| formula | space group | expt. | functional | result |
|---|---|---|---|---|
| F12 Na2 U3 | P3 | - | DFT-r2SCAN | energy of formation -3.8 eV/atom |
| cubic lanthanum cobaltite | - | LaCoO3 (R-3c): formation enthalpy -1232 kJ/mol (powder, 298.15 K, acid solution calorimetry) | DFT-PBE | energy of formation -2.2 eV/atom |
| NiMn4Fe3O8 | R-3 | - | PBE+U | density 5.47 g/cm³ |
| C1 Ge3 Hf5 | P63/mcm | - | DFT-r2SCAN | density 12.20 g/cm³; energy above competing phases -21 meV/atom; cohesive energy 6.58 eV/atom; states at Fermi level 0.49 per eV per atom |
| Al2 H2 Mg1 O5 | C2/m | - | r²SCAN+D3 | net moment 0.0 μB/atom |
| B2 Ba5 O6 Te2 | P-6m2 | - | DFT-PBE | energy of formation -2.4 eV/atom |
| S2 Se2 Sn1 Tl4 | P-1 | - | r²SCAN+rVV10 | volume 30 Å³/atom |
| KBF4 | I-4 | KBF4 (Pnma): volume 13.97 Å³/atom (diffraction) | DFT-PBE | volume 16 Å³/atom |
| MnCuAsS | Cmcm | - | DFT-r2SCAN | computed band gap 0.0 eV |
| Ba1 Ga1 H1 Si1 | P63mc | Ba1 Ga1 H1 Si1 (P3m1): volume 21.11 Å³/atom (diffraction) | DFT-r2SCAN | volume 21 Å³/atom |
| As1 Te1 Ti1 | Immm | - | DFT-r2SCAN | energy of formation -0.8 eV/atom |
| Ge1 K2 O6 Te1 | R3 | - | DFT-r2SCAN | bulk modulus 82 GPa |